With DFT-PBEsol, we obtain for FePdNi₂ [P4/mmm] a net magnetization of 1.1 μB per atom.
With HSEsol, we obtain for SrEuCuO4 [I4mm] a net magnetization of 0.8 μB per atom.
Calculations on Al3NiN [Pm-3m] (on the lattice of Fe3NiN) with DFT (LDA) yield a net magnetization of 0.0 μB per atom.
Calculations on murashkoite (iron monophosphide) ((010)-plane biaxial strain: +3%, cell clamped out of plane) with WC yield a net magnetization of 0.0 μB per atom.
With DFT-PBE, we obtain for murdochite-type Ni₆MnO₈ (under uniaxial strain of -1.5% in the [110] direction, other dimensions fixed) (remark: not the ground state) a net magnetization of 0.9 μB per atom.
Calculations on MnFeB₂ [P2₁/m] ((001)-plane biaxial strain: +1%, cell clamped out of plane) with DFT-PBE yield a net magnetization of 0.8 μB per atom. As measured, unstrained MnFeB2 (alloy, Pnma) has a saturation moment per atom of 0.6816 μB (magnetometry).
With DFT-PBE, we obtain for TaCoAl2 [P4/mmm] (remark: doubtful) a net magnetization of 0.1 μB per atom.
With HSE03, we obtain for orthorhombic yttrium nickelate a net magnetization of 0.2 μB per atom.
With vdW-DF-cx, we obtain for VNbO₄ [Cmmm] a net magnetization of 0.3 μB per atom.
Calculations on Pb₂MnHgO₄ [P4/mmm] with vdW-DF-C09 yield a net magnetization of 0.0 μB per atom.
Calculations on ordered Mg₀.₅Cd₀.₅Ni₂O₄ [F4̄3m] with DFT (LDA) yield a net magnetization of 0.2 μB per atom.
With DFT-PBE, we obtain for CrNbVN3 [P-6] a net magnetization of 0.2 μB per atom.
Calculations on NiCu [Pmmn] (+1.5% isotropic strain within the (001) plane) with DFT-PBE yield a net magnetization of 0.1 μB per atom.
Calculations on Co₂Pt₃Ni [C2/m] (-1.5% isotropic strain within the (001) plane) with DFT-PBEsol yield a net magnetization of 0.9 μB per atom.
With DFT-PBEsol, we obtain for a nanosheet of chromium(III) chloride (CrCl₃) a net magnetization of 0.8 μB per atom.
With DFT-PBE, we obtain for Co8Si3Ge [Pm] (spins alternating (010) planes) a net magnetization of 0.0 μB per atom.
Calculations on TiVO4 [P-421m] (-3% uniaxial strain along [001], other dimensions held) with WC yield a net magnetization of 0.2 μB per atom.
With PBE+U, we obtain for Rb2KNi2O4 [Cmcm] a net magnetization of 0.0 μB per atom.
With AM05, we obtain for MoFe₂Al [Fm3̄m] (remark: not the ground state) a net magnetization of 0.2 μB per atom.
With DFT-PBE, we obtain for a nanosheet of HfVS₂Se₂ (remark: doubtful) a net magnetization of 0.2 μB per atom.
Calculations on Sr₂TiMnO₆ [P4/mmm] (at 4 gigapascals) with DFT-PBE (remark: not the ground state) yield a net magnetization of 0.3 μB per atom.
With DFT (LDA), we obtain for VSn₂S₆ [P3̄m1] (+1% isotropic strain within the (0001) plane) a net magnetization of 0.1 μB per atom.
Calculations on CuCd₂Zn₃O₆ [P3m1] with DFT-PBE yield a net magnetization of 0.1 μB per atom.
With DFT-r2SCAN, we obtain for Ba₄AgV₃O₁₂ [Im3̄m] a net magnetization of 0.0 μB per atom.
Calculations on LaMnSi₂ [Cmcm] ((100)-plane biaxial strain: -3%, cell clamped out of plane) with AM05 yield a net magnetization of 0.4 μB per atom. Measurements on LaMnSi2 (Cmcm) find a net moment of 0.45 μB/atom (extrapolated to infinite field, at 4.2 K, by magnetic measurements, on a polycrystal).
Calculations on Sr₂RuSnO₆ [I4/m] (at 2.5 gigapascals) with HSEsol yield a net magnetization of 0.2 μB per atom.
Calculations on Fe₇Co₆Ni [P2/m] (+1% isotropic strain within the (001) plane) with DFT-PBE yield a net magnetization of 2.2 μB per atom.
Calculations on sodium manganese dioxide (NaMnO₂) [P1̄] (-3% isotropic strain within the (001) plane) with B3LYP yield a net magnetization of 0.0 μB per atom.
Calculations on Sr2Ni2O5 [P4/mmm] with LAK yield a net magnetization of 0.4 μB per atom.
Calculations on Hf₂ZrVO₈ [Cmmm] (-2.4% isotropic strain within the (001) plane) with DFT-r2SCAN yield a net magnetization of 0.1 μB per atom.
Calculations on Li₅Mn₇O₁₂ [C2] with DFT-r2SCAN yield a net magnetization of 1.2 μB per atom.
With DFT-r2SCAN, we obtain for MnFe₂CoB₂ [Cm] (-1.6% isotropic strain within the (001) plane) a net magnetization of 1.5 μB per atom.